Simulation summary

With DFT-PBEsol, we obtain for ordered Fe3Sn0.5Ge0.5 [P4/mmm, No. 123] a formation energy of 0.0 eV per atom.
Calculations on delafossite ScCuO2 [R-3m, No. 166] (under biaxial strain of +3% in the (0001) plane) with rigid-ion Morse (force field) yield a mean atomic volume of 13 Å^3/atom. Measurements on unstrained ScCuO2 (R-3m) find a volume of 12.75 Å³/atom (diffraction).